DFT results

r2SCAN meta-GGA predicts that Ca2NbN3 (space group C2/c, no. 15) has a ΔHf of -1.4 eV atom⁻¹.

HSE06 hybrid DFT predicts that Hf2CoSn (0 1 0) (space group P2_1/m, no. 11) (3.6 Å slab) (remark: doubtful: it includes the strain energy of another functional's geometry) has an E_surf of 1.7 J/m2.

r2SCAN meta-GGA gives the (11-20) surface of Hg2Zn2SeTe3 (space group P3m1) (10.9 Å film) an ionization potential (IP) of 5.4 eV.

DFT (PBEsol) predicts that a neutral Si vacancy defect (next to 4 Mo, 1 Nb and 5 Si) in NbWMo2Si8 (space group P4/mmm, no. 123) (48-atom supercell, referenced to the pure elements) has a defect formation enthalpy ΔHf of 3.2 eV.

r2SCAN meta-GGA predicts that MgAuCu2 (1 0 0) (space group I4/mmm, no. 139) (3.9 Å slab) has an E_vac − EF of 4.0 eV.

HSE06 hybrid DFT gives As at the O position in RbLiO (space group Pnma, no. 62) (1 in every 8 substituted) a calculated largest gap near EF of 1.156 eV, a calculated gap between the highest occupied and lowest unoccupied levels of 1.085 eV, a total spin magnetic moment of the cell of 1 μB and a maximum site-projected spin moment of 0.454 μB.

DFT (PBEsol) predicts that a neutral Al vacancy (13-fold site) in CoAl3 (space group Cmcm) (24-atom cell) has an average DOS within approximately ±0.4 eV of the Fermi level of 0.432 states/eV per atom.

DFT (PBEsol) predicts that SrRh2SiAs (1 0 0) (space group I4mm, no. 107) (8.2 Å slab) has an E_vac − EF of 4.0 eV.

r2SCAN meta-GGA predicts that Ge substituting for In in TiCu9In2 (space group R-3m) (1 in 8) has a unit-cell parameter a of 4.866 Å, a c lattice constant of 24.12 Å, a ⟨dNN⟩ (dopant site, 16-fold coordination) of 3.060 Å and a relative change in mean atomic volume of -0.152 %.

DFT-LDA predicts that HfIrCoIn (1 1 0) (space group F-43m, no. 216) (4.5 Å slab) (remark: doubtful: it includes the strain energy of another functional's geometry) has an E_surf of 1.8 J/m2.

PET-OMAD-S (machine-learned potential) gives ZnIn2GeN4 (space group I-42m) a ΔHf of -0.1 eV atom⁻¹.

r2SCAN meta-GGA predicts that a neutral Zn vacancy defect (site 3 of 3) in PdZn3 (space group C2/m, no. 12) (cell size N_atoms = 32) has an average outward breathing displacement of the defect's nearest neighbours of -0.039 Å and a maximum atomic displacement in the host lattice of 0.089 Å.

HSE12s predicts that the (101) surface of CoPd4Al5 (space group P4/mmm) (8.7 Å film) (remark: doubtful: it includes the strain energy of another functional's geometry) has an E_surf of 2.0 J/m2.

DFT-LDA gives V4Rh (0 1 0) (space group C2/m, no. 12) (8.3 Å slab) (remark: doubtful: it includes the strain energy of another functional's geometry) an E_surf of 3.0 J/m2.

HSE06 hybrid DFT predicts that Pb5S2Se3 (1 0 0) (space group Immm, no. 71) (8.5 Å slab) has an electron affinity of 3.3 eV.

mBEEF gives La5Se4S (1 1 0) (space group I4/mmm, no. 139) (6.0 Å slab) an average DOS within approximately ±0.2 eV of the Fermi level of 0.438 states/eV per atom.

r2SCAN meta-GGA predicts that Hf4PtAu7Al4 (space group Imm2) (middle pair) (remark: doubtful) has an E(pair) − E(isolated defects) of 0.172 eV.

HSE06 hybrid DFT gives the (100) surface of Ti2CoIn (space group C2/m) (18.5 Å film) an E_vac − EF of 3.0 eV.

DFT (PBEsol) predicts that CeLaO2 (space group R-3m) has an average DOS within approximately ±0.4 eV of the Fermi level of 0.644 states/eV per atom.

DFT (PBEsol) predicts that zinc oxide (1 1 0) (space group I4cm, no. 108) (13.5 Å slab) has an electron affinity of 4.8 eV. Experiment gives ZnO (P63mc) an electron affinity of 4.3 eV (quoted as conduction band energy).

r2SCAN meta-GGA gives Ni2AuInSb (space group P3m1) an average DOS within approximately ±0.4 eV of the Fermi level of 0.419 states/eV per atom.

r2SCAN+SOC predicts that Ta3WC3 (11-20) (space group R3m, no. 160) (4.6 Å slab) has an E_vac − EF of 4.1 eV.

r2SCAN+D3(BJ) gives CaAg2ZnF8 (space group C2/m, no. 12) a ΔHf of -2.3 eV atom⁻¹.

DFT-LDA gives Hf2Ta2TeSe (space group Imma, no. 74) (remark: doubtful: it includes the strain energy of another functional's geometry) a ΔHf of -0.6 eV atom⁻¹.

EAM (force field) predicts that Ag2Cu3 (0 0 1) (space group P4/nmm, no. 129) (16.4 Å slab) has an E_surf of 0.9 J/m2.

PET-OMat-S (machine-learned potential) gives Pd3NiZn2 (space group Cmmm, no. 65) a frequency of the lowest Γ-point optical mode (negative values denote imaginary frequencies) of 34.39 cm-1.

r2SCAN meta-GGA predicts that haydeeite (MgH6Cu3O6Cl2) has a unit-cell parameter a of 6.230 Å and a c lattice constant of 5.776 Å. In experiments on MgH6Cu3O6Cl2 (P-3m1), a = 6.273, c = 5.747 Å (293 K, diffraction).

r2SCAN meta-GGA predicts that Rb2Na2MgCd3Bi4 (space group Fmm2, no. 42) has a Hill shear modulus of 8.66 GPa, an isotropic Young's modulus in the Voigt–Reuss–Hill (VRH) scheme of 22.30 GPa, a mixing energy relative to RbNaMg2Bi2 and RbNaCd2Bi2 in the P4mm structure of -3.421 meV atom⁻¹, a Poisson's ratio (Voigt–Reuss–Hill average) of 0.288, a vL (polycrystal) of 2.253 km/s and an isotropic aggregate VS of 1.230 km/s.

PBEsol+DMFT gives PtNi3Al6 (11-20) (space group P3m1, no. 156) (6.1 Å slab) a largest long-lived d-shell local moment in the paramagnetic state of 0.050 μB, a largest instantaneous d-shell magnetic moment of 0.954 μB and an effective mass enhancement of 1.077.

HSE06 hybrid DFT predicts that Sc4Pt2CuCd (space group C2/m, no. 12) has an average DOS within approximately ±0.4 eV of the Fermi level of 0.469 states/eV per atom.

HSE06 hybrid DFT gives Ba3Zn2P4 (space group C2/m, no. 12) a calculated minimum vertical band gap of 0.341 eV.

r2SCAN meta-GGA predicts that CaAs2 (space group P2_1/m, no. 11) has a unit-cell parameter a of 4.428 Å, a b-axis lattice constant of 3.754 Å and a c lattice constant of 8.456 Å.